DFT results

Within PET-OMat-S (machine-learned potential), ordered MgS0.75Te0.25 (P3m1, #156) is found to have a cell volume per atom of 26 Å3/atom. A freestanding sheet of Ge2Sb4SeTe7 (Cm, #8) (1-layer) was studied in rVV10, where its E_f equals -0.1 eV/atom. Within LDA, a freestanding sheet of rhombohedral Bi2Se3 (R-3m, #166) (thickness of 2 layers) is found to have an electron affinity (EA) of 5.3 eV. a (11-20)-oriented WC-type NbN surface (P-6m2, #187) (slab thickness = 11.8 Å) was studied in GGA-PBEsol (remark: doubtful: it includes the strain energy of another functional's geometry), where its surface energy equals 3.2 J m-2. Si_Mg[0] (next to 8 Li, 2 Mg and 4 Si) in Li2MgSi (P-43m, #215) (32-atom supercell, elemental reference states) was studied in GGA-PBEsol, where its formation energy E_f equals 1.3 eV. A freestanding sheet of CuCl (P4_2/ncm, #138) (thickness of 4 layers) was studied in r²SCAN+rVV10, where its electron affinity (EA) equals 3.4 eV. Within GGA-PBE, ordered Sc0.5Ga0.5N (R-3m, #166) ((0001) biaxial strain ε = +1% (a {111} plane of the underlying cubic structure)) is found to have an a-axis length of 3.173 Å and a unit-cell parameter c of 14.88 Å. Within GGA-PBE, V_Si[0] (next to 2 Ni, 2 Ru and 6 Si) in RuNi3Si8 (Cmmm, #65) (24-atom supercell, elemental reference states) is found to have a formation energy E_f of 1.1 eV. Cs2CuNbSe4 (Fddd) was studied in GGA-PBEsol, where its E_f equals -1.0 eV/atom. Within GGA-PBEsol, V_Ge[0] in ilmenite-type MnGeO3 (40-atom supercell, elemental reference states) is found to have a formation energy E_f of 2.0 eV. a (100)-oriented Cs3BrI2 surface (Cmmm, #65) (slab thickness = 9.4 Å) was studied in PW91, where its calculated bandgap energy equals 3.2 eV. Within GGA-PBEsol, a neutral Cs vacancy in vacancy-ordered double perovskite Cs2SnBr6 (Fm-3m) (36-atom cell) is found to have a largest local spin magnetic moment μ_spin of 0.033 Bohr magnetons. Within PET-OMAD-S (machine-learned potential), Si_P (site 1 of 2) in NbP (Imm2, #44) (biaxial ε_∥ = -3% on (100), doping level 1/18) is found to have a substitution energy E_sub of 1.5 eV. Within GGA-PBE, TiNbGe4 (F222, #22) is found to have an a-axis length of 5.059 Å, a b of 8.698 Å, a unit-cell parameter c of 8.884 Å, a mass per unit volume of 7.328 g/cc, a ⟨d_NN⟩ of 2.651 Å and a separation of the closest pair of atoms of 2.645 Å. Within rVV10, ordered PdSe1.5S0.5 (P2_1, #4) is found to have a density of states within about 0.4 eV of the Fermi energy of 0.221 states/eV per atom. Within GGA-PBE, MgCd2S3 (I-4m2, #119) is found to have an a-axis length of 4.145 Å and a unit-cell parameter c of 17.48 Å. Within r²SCAN, a (110)-oriented ordered Mg0.6Zn0.4O surface (I4/mmm, #139) (slab thickness = 8.6 Å) is found to have an ionization potential (IP) of 5.2 eV. Within BLYP, Hf2ZrTiO8 (I-4, #82) is found to have a directionally averaged hole effective mass (harmonic mean) of 1.703 mₑ. Li2TaNbO6 (Amm2, #38) was studied in GGA-PBE, where its bulk modulus equals 69 GPa. A thin (10-10)-oriented layer of MgCd2Zn3O6 (t_film ≈ 10 Å, surface ∥ parent {11-20}_hex, Ge replacing the outermost Cd) was studied in r²SCAN, where its ionization potential (IP) equals 5.9 eV. Within PBE+D3(BJ), C_N in GaAlNAs (Pmm2, #25) (25% C doping) is found to have a density of states within about 0.4 eV of the Fermi energy of 0.177 states/eV per atom. Cd6S5Te (P1) was studied in r²SCAN, where its average electron effective mass equals 0.14 mₑ. zinc-blende Sn0.5Ge0.5 was studied in r²SCAN+rVV10 (remark: doubtful), where its density of states within about 0.2 eV of the Fermi energy equals 0.025 states/eV per atom. LaYScAlO6 (R3, #146) was studied in SevenNet-l3i5 (machine-learned potential), where its elastic Debye temperature θ_D equals 547.6 K. A freestanding sheet of Ta2Mo2Se5S3 was studied in GGA-PBEsol, where its density of states within about 0.4 eV of the Fermi energy equals 0.473 states/eV per atom and its mixing enthalpy ΔH_mix with respect to Mo4Se5S3 and Ta4Se5S3 in the same 2D structure equals 11.45 meV/atom. Within GGA-PBE, the (110) facet of orthorhombic tridymite (SiO2) (C222_1, #20) (slab thickness = 8.8 Å) is found to have a surface energy of 1.5 J m-2. Experimentally, SiO2 (phase not stated) has a mean surface energy of 0.287 J/m². Within PBE+D3(BJ), a neutral W vacancy (next to 6 S) in W2S3Se (P3m1) (24-atom cell, from the pure elements) is found to have a formation energy E_f of 6.4 eV. TiTaNb2C4 (P4mm, #99) was studied in r²SCAN, where its E_f equals -0.8 eV/atom. K2NaAlP2 (Ibam, #72) was studied in GGA-PBEsol (remark: doubtful: it includes the strain energy of another functional's geometry), where its E_f equals -0.5 eV/atom. Within PBE0, ZnCd3O4 (P-43m) is found to have a calculated bandgap energy of 1.9 eV. In the lab, ZnCd3O4 (alloy, Fm-3m) shows an optical gap of 2.8 eV. F_O in TiO2-II (Pbcn, #60) (1 out of 16) was studied in GGA-PBE, where its total spin magnetic moment of the cell equals 0.998 Bohr magnetons and its largest local spin magnetic moment μ_spin equals 0.276 Bohr magnetons. Cd3ZnTeSe3 (R3m, #160) was studied in PET-OMAD-S (machine-learned potential), where its polycrystalline transverse sound velocity equals 1.737 km/s and its elastic Debye temperature θ_D equals 191.3 K.